When hexagonal BeU₂ (space group P6/mmm, #191) is calculated with r²SCAN, the crystal density is 17.02 g/cc, the atomization energy per atom is 4.94 eV per atom and the Fermi-level density of states is 0.38 per eV per atom.
We ran r²SCAN on UOSe (space group P4/nmm) and found that its ΔH_f is -2.69 eV per atom.
When wurtzite lithium iodide is calculated with PBE, the crystal density is 3.32 g/cc, the decomposition energy (negative if stable) is -852 meV per atom and the atomization energy per atom is 2.70 eV per atom. As measured, LiI (Fm-3m) has a density of 4.06 g/cm³ (activated scintillator) and a cohesive energy of 536.62 kJ/mol (standard enthalpy of atomisation at 298 K).
We ran PBEsol on NaMnTiF6 (space group P312) (remark: the magnetic order is undecided) and found that its maximum on-site magnetic moment is 4.13 μ_B, its net magnetization is 0.00 T and its ferromagnetic stabilization energy relative to the lowest competing magnetic order is 0.0 meV per magnetic atom.
We ran r²SCAN on Li4ZnIrO6 (space group Cm) and found that its mean atomic volume is 9.7 Å³/atom.
When cubic ordered Mg₀.₅Zn₀.₅Ag (space group Fm3̄m, #225) is calculated with PBE, the mean atomic volume is 17.1 Å³/atom. When it is measured, the volume is 16.78 Å³/atom (diffraction).
We ran HSE06 on rhombohedral AsIO₆ (space group R3̄, #148) and found that its calculated E_g is 2.84 eV.
When orthorhombic BeHF (space group Pmna, #53) is calculated with r²SCAN+rVV10, the calculated E_g is 6.04 eV.
When orthorhombic VTiB₃ (space group Pmma, #51) is calculated with r²SCAN, the mean atomic volume is 8.7 Å³/atom.
We ran HSEsol on hexagonal sodium phosphide (space group P6₃cm, #185) and found that its mean atomic volume is 22.7 Å³/atom. In experiments on Na3P (P63/mmc), the volume is 23.32 Å³/atom (165 K, diffraction).
When Na2SO4 (space group I-42m) is calculated with PBE, the G is 9.9 GPa and the elastic modulus (E) is 27 GPa. Experimentally, Na2SO4 (thenardite, Fddd) has a shear modulus of 22.3 GPa (single crystal, 298 K, isotropic aggregate value).
When orthorhombic FeKTeO₆ (space group Imma, #74) is calculated with r²SCAN+rVV10, the crystal density is 4.52 g/cc, the decomposition energy (negative if stable) is 27 meV per atom and the atomization energy per atom is 4.18 eV per atom.
We ran r²SCAN on tetragonal PbRh₂P₂ (space group I4/mmm, #139) and found that its magnetic moment is 0.00 μB per atom.
We ran r²SCAN on rhombohedral AlBe₉C₅ (space group R3̄m, #166) and found that its ΔH_f is -0.26 eV per atom.
When orthorhombic NbScLa₂O₇ (space group Imma, #74) is calculated with r²SCAN, the mean atomic volume is 13.8 Å³/atom.
We ran DD-r²SCANH with spin-orbit coupling on tetragonal YLuO₂I₂ (space group P4mm, #99) and found that its calculated E_g is 4.85 eV.
When rhombohedral B₆S (space group R3̄m, #166) is calculated with r²SCAN, the mean atomic volume is 8.9 Å³/atom.
When rhombohedral phosphorus (space group R3̄m, #166) is calculated with r²SCAN+rVV10, the ΔH_f is 0.14 eV per atom. Experimentally, P (phase not stated) has a formation enthalpy of -4.2 kcal/mol (relative to solid P4).
When orthorhombic MnMg₂As₂ (space group Ibam, #72) is calculated with r²SCAN, the maximum on-site magnetic moment is 3.64 μ_B, the net magnetization is 0.00 T and the ferromagnetic stabilization energy relative to the lowest competing magnetic order is -426 meV per magnetic atom.
We ran r²SCAN on tetragonal CoBaRaF₆ (space group I4mm, #107) and found that its maximum on-site magnetic moment is 2.53 μ_B and its net magnetization is 0.00 T.
We ran r²SCAN on rhombohedral Lu₃O₂NSe (space group R3m, #160) and found that its magnetic moment is 0.00 μB per atom.
We ran r²SCAN on rhombohedral Mn₅O₈ (space group R3̄m, #166) and found that its mean atomic volume is 11.2 Å³/atom. Measurements on Mn5O8 (C2/m) find a volume of 10.42 Å³/atom (diffraction).
We ran r²SCAN on cubic IrGe (space group P2₁3, #198) and found that its magnetic moment is 0.00 μB per atom.
We ran HSE06 on orthorhombic disulfur dibromide (space group Aea2, #41) and found that its calculated E_g is 3.01 eV.
When triclinic Mn₃Cu₂F₁₀ (space group P1̄, #2) is calculated with r²SCAN+U (remark: the magnetic order is undecided), the maximum on-site magnetic moment is 4.25 μ_B, the net magnetization is 0.00 T and the ferromagnetic stabilization energy relative to the lowest competing magnetic order is -27.8 meV per magnetic atom.
When orthorhombic ZnCuCa₂ (space group Amm2, #38) is calculated with r²SCAN, the ΔH_f is -0.18 eV per atom.
When tetragonal Ni₂HfB₂ (space group I4/mmm, #139) is calculated with r²SCAN, the magnetic moment is 0.00 μB per atom.
We ran r²SCAN on tetragonal Pt₂CaO₄ (space group P4₂/mmc, #131) and found that its Fermi-level density of states is 0.645 per eV per atom.
When monoclinic silver antimony sulfide (space group P2/c, #13) is calculated with HSE06, the calculated E_g (direct) is 1.90 eV. Measurements on AgSbS2 (miargyrite, monoclinic, Cc) find a band gap of 1.72 eV (powder, diffuse reflectance spectroscopy).
When tetragonal InLiK (space group I4̄2m, #121) is calculated with r²SCAN, the ΔH_f is -0.21 eV per atom.
We ran PBE on cubic Au₃Y₃Sb₄ (space group I4̄3d, #220) and found that its magnetic moment is 0.00 μB per atom.
When hexagonal Be₂La₂I (space group P6₃/mmc, #194) is calculated with PBE, the ΔH_f is -0.42 eV per atom.